Calculated properties

| Compound | Symmetry | Case | Method | Volume [Å³ per atom] | measured |
|---|---|---|---|---|---|
| Mg8S5Se3 | P3m1 | - | MACE-MPA-0 (machine-learned potential) | 24.7 | - |
| monoclinic Cd3ZnS2Se2 | Pm | -0.75% uniaxial strain along [010] | PET-MAD-S 1.6 (machine-learned potential) | 25.4 | - |
| trigonal V3RuCN3 | P3m1 | - | GGA-PBEsol | 8.8 | - |
| rock-salt LaS | - | - | GGA-PBEsol | 24.4 | volume = 24.24 Å³/atom (diffraction) |